DFT results

GeSn₆C [No. 6] by PW91 (remark: doubtful: it includes the strain energy of another functional's geometry) -> energy of formation 0.41 eV/atom
In2SbBi [R3m], +0.8% biaxial strain in the (0001) plane by DFT-PBEsol -> energy relative to the unstrained cell 1.040 meV/atom, mean in-plane stress, positive in tension 0.568 GPa
hcp Y [P63/mmc], -0.75% uniaxial strain along [11-20] by DFT (LDA) (remark: without LO-TO splitting) -> top optical phonon 150 cm-1
zinc-blende GaP [F-43m] by PET-MAD-S 1.6 (machine-learned potential) -> volume 20.2 Å³/atom; vs experiment: volume = 20.24 Å³/atom (diffraction)